Computed values

DFT (r2SCAN) run on Li2SrSe2 (I41/amd) finished: volume = 25.7 A^3/atom
rigid-ion Morse (force field) run on alpha-quartz silicon(IV) oxide finished: volume = 12.7 A^3/atom [experiment: volume 12.58 Å³/atom (diffraction)]
DFT (PBEsol) run on RhCo3Ir2 (Pmm2) finished: volume = 12.2 A^3/atom
MACE-MPA-0 (machine-learned potential) run on Zr4HfSiN2 (P-6m2), +1.2% biaxial strain in the (0001) plane finished: volume = 17.0 A^3/atom
SCAN run on AlRuTa (Amm2) finished: volume = 15.1 A^3/atom
PET-OMat-S (machine-learned potential) run on SnRh (C2/m) finished: volume = 17.8 A^3/atom [experiment: SnRh (P213): volume 16.92 Å³/atom (diffraction)]
optB88-vdW run on MoSeTe (C2/m) finished: volume = 23.9 A^3/atom
DFT (PBEsol) run on Ni2CuSn (Ama2), at 4 GPa finished: volume = 12.5 A^3/atom [experiment: Ni2CuSn (Fm-3m) at ambient pressure: volume 13.05 Å³/atom (diffraction)]
SevenNet-l3i5 (machine-learned potential) run on CuIrTi6 (Pm-3) finished: volume = 15.6 A^3/atom
PET-OMat-S (machine-learned potential) run on Ni6Co2FeMn3 (Pmm2) finished: volume = 11.4 A^3/atom
HISS run on Sn2CuNi8Pd (P3m1) finished: volume = 12.3 A^3/atom
hybrid DFT (HSE06) run on Ba4CoNi3Ga8 (Cm) finished: volume = 21.9 A^3/atom
DFT (r2SCAN) run on SnCoF6 (I4/m), NM calculation finished: volume = 14.5 A^3/atom [experiment: SnCoF6 (R-3): volume 13.65 Å³/atom (diffraction)]
SG4 run on In8AuSc2 (P4/mmm) finished: volume = 22.5 A^3/atom
rev-vdW-DF2 run on Pb4SiC3 (P-6m2) finished: volume = 22.8 A^3/atom
optB88-vdW run on ordered In0.5Ga0.5P0.75As0.25 (Pm) finished: volume = 24.9 A^3/atom
DFT (PBEsol) run on PtCo2PdGe2 (P3m1) finished: volume = 13.3 A^3/atom
DFT (PBEsol) run on InPt2Zr (P4/mmm) finished: volume = 17.9 A^3/atom
MACE-MPA-0 (machine-learned potential) run on Zr4HfCN4 (R3m), +1% uniaxial strain parallel to [1-100] finished: volume = 12.3 A^3/atom
hybrid DFT (HSE06) run on In2Cu3Pd2 (C2/m) finished: volume = 15.4 A^3/atom
hybrid DFT (HSE06) run on AgPd2Cd (Fm-3m) finished: volume = 16.7 A^3/atom
PET-OMAD-S (machine-learned potential) run on Ca3PdGa3Ge2 (P-62m) finished: volume = 19.8 A^3/atom
DFT (PBEsol) run on InGa2P2As (Pmm2) finished: volume = 22.6 A^3/atom
DFT (PBEsol) run on hexagonal diamond Sn (P63/mmc) finished: volume = 34.8 A^3/atom [experiment: Sn (I41/amd): volume 27.05 Å³/atom (diffraction)]
hybrid DFT (HSE06) run on Ta4W5 (P-3m1) finished: volume = 16.7 A^3/atom
DFT (r2SCAN) run on B11 TiAg (P4/nmm) finished: volume = 17.1 A^3/atom [experiment: TiAg (P4/mmm): volume 17.17 Å³/atom (diffraction)]
DFT-LDA run on Mg3BN3 (magnesium boronitride) (P4/mmm), -0.75% equibiaxial strain in (100) finished: volume = 10.2 A^3/atom [experiment: unstrained Mg3BN3 (P63/mmc): volume 12.46 Å³/atom (diffraction)]
HSE12s run on Rh5Hf (Cmmm), +0.5% equibiaxial strain in (001) finished: volume = 14.5 A^3/atom
hybrid DFT (HSE06) run on Ti5Ta4 (I4/mmm) finished: volume = 17.7 A^3/atom
DFT (PBEsol) run on Ni3FeMn4 (Pmmm), -1% uniaxial strain parallel to [010] finished: volume = 11.5 A^3/atom
MACE-MPA-0 (machine-learned potential) run on Al5Pt2Ir3 (P4/mmm), +2% equibiaxial strain in (001) finished: volume = 14.2 A^3/atom
DFT (r2SCAN) run on In2O3 (diindium trioxide) (Cmc21) finished: volume = 19.4 A^3/atom [experiment: In2O3 (R-3c): volume 12.61 Å³/atom (diffraction)]